{"compound": "monoclinic Sr5N2Se2", "space_group": "C2/m, No. 12", "system": "at 6 GPa", "method": "DFT-HSE06", "volume [Å³ per atom]": 23.8}
{"compound": "CdPtF6", "space_group": "P-31c", "method": "r2SCAN+rVV10", "remark": "doubtful: it includes the strain energy of another functional's geometry", "formation energy [eV per atom]": -1.93}
{"compound": "URh2Ge2", "space_group": "P4/nmm", "method": "DFT-PBEsol", "remark": "not the ground state", "formation energy [eV per atom]": -0.51}
{"compound": "CdPb2ZnO4", "space_group": "Imm2", "system": "at 2.5 GPa", "method": "DFT-PBEsol", "volume [Å³ per atom]": 16.6}
{"compound": "NiAs-type niobium monosulfide", "space_group": "P6_3/mmc, No. 194", "system": "at 7.5 GPa", "lab value": "NbS (P63/mmc) at ambient pressure: volume = 15.42 Å³/atom (diffraction)", "method": "DFT-PBEsol", "volume [Å³ per atom]": 14.6}
{"compound": "monoclinic In3NAsSb", "space_group": "Cm, No. 8", "system": "Cm order with 67% unlike pairs", "method": "BEEF-vdW", "density of states within about 0.4 eV of the Fermi level [states/eV per atom]": 0.194}
{"compound": "tetragonal TiNb2PtCu6", "space_group": "P4mm, No. 99", "method": "DFT-PBEsol", "density of states within about 0.2 eV of the Fermi level [states/eV per atom]": 0.791}
{"compound": "orthorhombic Nb3CN2", "space_group": "Immm, No. 71", "system": "+1.5% shear strain between [010] and [001]", "method": "PET-OMAD-S (machine-learned potential)", "energy relative to the unstrained cell [meV/atom]": 0.996, "shear stress [GPa]": 1.939}
{"compound": "hexagonal CHF3", "space_group": "P6_3, No. 173", "system": "at 8 GPa", "method": "r2SCAN+D3(BJ)", "remark": "doubtful: two programs disagree under rVV10", "mean electron effective mass [electron masses]": 2.43}
{"compound": "monoclinic ordered Sn3.5Ge2.5Pb", "space_group": "Cm, No. 8", "method": "PET-MAD-S 1.6 (machine-learned potential)", "volume [Å³ per atom]": 31.7}
{"compound": "CsIn2P", "space_group": "I41/amd", "method": "MACE-MPA-0 (machine-learned potential)", "formation energy [eV per atom]": 0.31}
{"compound": "orthorhombic MgHg2Zn3S6", "space_group": "Pmm2, No. 25", "system": "at 2 GPa", "method": "DFT-HSE06", "calculated smallest direct gap [eV]": 2.084}
{"compound": "MnPt2Zn", "space_group": "R-3m", "method": "PBEsol+DMFT", "largest lasting moment of a d shell in the paramagnet [μB]": 3.895, "largest instantaneous moment of a d shell [μB]": 3.995}
{"compound": "tetragonal Cd5OTe4", "space_group": "I-4m2, No. 119", "method": "DFT-PBEsol", "mean electron effective mass [electron masses]": 0.04}
{"compound": "monoclinic Sn2Cd4Se3Te3", "space_group": "Cm, No. 8", "method": "DFT-HSE06", "formation energy [eV per atom]": -0.44}
{"compound": "Al4PAs3", "space_group": "Amm2", "system": "on the lattice of Ga4PAs3", "method": "PET-OMAD-S+D3(BJ) (machine-learned potential)", "bulk modulus [GPa]": 82}
{"compound": "monoclinic Co3Ag4Cu", "space_group": "P2/m, No. 10", "method": "EAM (force field)", "bulk modulus [GPa]": 141}
{"compound": "trigonal KCoGaF6", "space_group": "P312, No. 149", "method": "PET-OMat-S (machine-learned potential)", "lowest optical phonon at the zone centre (negative if imaginary) [cm⁻¹]": 100.6}
{"compound": "tetragonal Sc3CoMn2", "space_group": "P4/mmm, No. 123", "method": "DFT-PBEsol", "net magnetic moment [μB per atom]": 0.69}
{"compound": "BaTl2O4", "space_group": "Cmcm", "system": "+1.5% uniaxial strain along [001]", "method": "OFR2", "calculated band gap [eV]": 0.00}
{"compound": "B20 PtAl", "space_group": "P213", "system": "-1.6% uniaxial strain along [001]", "method": "MEAM (force field)", "energy relative to the unstrained cell [meV/atom]": 3.414, "uniaxial stress, positive in tension [GPa]": -4.825}
{"compound": "hexagonal BaPtO3 (barium platinate)", "space_group": "P6_3/mmc, No. 194", "method": "PBEsol+U", "calculated smallest direct gap [eV]": 2.016}
{"compound": "monoclinic TaCoIrAl5", "space_group": "P2, No. 3", "system": "Pmm2 order", "method": "MACE-MPA-0 (machine-learned potential)", "volume [Å³ per atom]": 14.3}
{"compound": "rhombohedral Rb2KAg3Sb2", "space_group": "R-3m, No. 166", "method": "PET-OMat-S (machine-learned potential)", "elastic constant C44 [GPa]": 5.67, "Poisson's ratio (Hill average)": 0.372, "longitudinal speed of sound in a polycrystal [km/s]": 2.202, "transverse speed of sound in a polycrystal [km/s]": 0.993, "elastic Debye temperature [K]": 102.2}
{"compound": "triclinic C10H12Cl2AgN4O2", "space_group": "P-1, No. 2", "method": "rVV10", "volume [Å³ per atom]": 10.4}
{"compound": "tetragonal PbGe3", "space_group": "P-4m2, No. 115", "method": "mBEEF", "volume [Å³ per atom]": 27.1}
{"compound": "triclinic HfTiZr2O2", "space_group": "P1, No. 1", "method": "DFT-r2SCAN", "volume [Å³ per atom]": 14.9}
{"compound": "Fe2NiAl3", "space_group": "P4/mmm", "method": "DFT-r2SCAN", "volume [Å³ per atom]": 11.6}
{"compound": "BeHg2ZnTe4", "space_group": "R3m", "method": "PET-MAD-S 1.6 (machine-learned potential)", "elastic constant C44 [GPa]": 16.79, "Poisson's ratio (Hill average)": 0.316, "longitudinal speed of sound in a polycrystal [km/s]": 3.182, "transverse speed of sound in a polycrystal [km/s]": 1.652, "elastic Debye temperature [K]": 176.3}
{"compound": "trigonal Co6NiTa2V2", "space_group": "P3m1, No. 156", "system": "-3% biaxial strain in the (0001) plane", "method": "DFT-r2SCAN", "density of states within about 0.4 eV of the Fermi level [states/eV per atom]": 0.773, "energy relative to the unstrained cell [meV/atom]": 35.01, "mean in-plane stress, positive in tension [GPa]": -15.69}
{"compound": "orthorhombic C5H3Cl2N", "space_group": "Fmm2, No. 42", "method": "DD-PBE0", "calculated smallest direct gap [eV]": 6.707}
{"compound": "orthorhombic TaMoNiGa5", "space_group": "Pmm2, No. 25", "method": "SevenNet-l3i5 (machine-learned potential)", "shear modulus (Hill average) [GPa]": 37.42, "Young's modulus (Hill average) [GPa]": 103.9, "Poisson's ratio (Hill average)": 0.389, "longitudinal speed of sound in a polycrystal [km/s]": 4.647, "transverse speed of sound in a polycrystal [km/s]": 1.985, "elastic Debye temperature [K]": 271.1}